Computed values

Al1 Ga6 N8 Y1 in P-42m was studied in HISS+SOC, where its theoretical electronic band gap equals 3.91 eV. Within GGA-PBEsol, BeTe in P42/mnm (+1% uniaxial strain along [110]) is found to have a theoretical electronic band gap of 1.80 eV. Measurements on unstrained BeTe (F-43m) find a band gap of 2.8 eV (indirect). Within r²SCAN, Sc2BiSe in R-3m is found to have a theoretical electronic band gap of 0.00 eV. Within HSE, C1 Cu1 N1 Se1 in R3m is found to have a theoretical electronic band gap of 3.14 eV. ZnCrF6 in R-3 was studied in B1WC, where its theoretical electronic band gap equals 2.38 eV. As1 Nb1 Zr1 in I4/mmm (ε_biax = -1.6% in the (001) plane) was studied in HSE, where its theoretical electronic band gap equals 0.00 eV. Within DFT-LDA, F6 Mg1 Ti1 in Fm-3m is found to have a theoretical electronic band gap of 4.56 eV. Pb2Te3 in R-3m was studied in rev-vdW-DF2, where its theoretical electronic band gap equals 0.00 eV. Within HSE, TaNbC in P31m is found to have a theoretical electronic band gap of 0.00 eV. Within vdW-DF-C09, Au1 Ca1 Cu1 La1 in F-43m is found to have a theoretical electronic band gap of 0.00 eV. Within HSE, Al2NP in P3m1 (-1% biaxial strain in the (0001) plane) is found to have a theoretical electronic band gap of 0.53 eV. Within DSH, Ca2 O7 S1 Y4 in R3m (keeping the Ca2In4SO7 lattice) is found to have a theoretical electronic band gap of 5.84 eV. Au1 Hf2 Ru1 in Fm-3m was studied in DFT-LDA, where its theoretical electronic band gap equals 0.00 eV. Ba1 Ga1 Si1 Sr1 Zn2 in P3m1 (keeping the BaSrZn2SiSn lattice) was studied in r2SCAN+SOC, where its theoretical electronic band gap equals 0.00 eV. Within B3LYP, Li2MgSiSe3S in P1 is found to have a theoretical electronic band gap of 4.29 eV. Cs1 H1 Sn1 in Ama2 (+0.75% [010]/[100] shear strain) was studied in evGW@r2SCAN, where its theoretical electronic band gap equals 1.72 eV. Within GGA-PBEsol, Al1 C3 Cr6 Ga2 in C2/m is found to have a theoretical electronic band gap of 0.00 eV. Within r²SCAN, B4 Pt1 Ti3 in Pmmm is found to have a theoretical electronic band gap of 0.00 eV. Ag2 Ba1 S4 Si1 in I222 was studied in HSE (remark: doubtful), where its theoretical electronic band gap equals 2.04 eV. Experiment gives Ag2 Ba1 S4 Si1 (I-42m) a band gap of 2.2 eV (powder, diffuse reflectance). Ag1 Na1 Rb2 Se4 Ti1 in C222 (at 8 gigapascals) was studied in r2SCAN50, where its theoretical electronic band gap equals 4.12 eV. MoTa3 in Immm (at 8 GPa) was studied in MS0, where its theoretical electronic band gap equals 0.00 eV. Within HSE12s, Co1 Ti3 in P63/mmc (keeping the Ti3Ga lattice) is found to have a theoretical electronic band gap of 0.00 eV. In the lab, unstrained Co1 Ti3 (phase not stated) shows a band gap of 0 eV (a metal, no gap). B1 Se1 in Fmm2 was studied in HSE06+D3, where its theoretical electronic band gap equals 2.86 eV. Within r²SCAN, β-Ga2Se3 in Cc (+0.8% biaxial strain in the (001) plane) is found to have a theoretical electronic band gap of 1.60 eV. In experiments on unstrained Ga2Se3 (β, Cc), the band gap is 1.98 eV (300 K, indirect, optical absorption).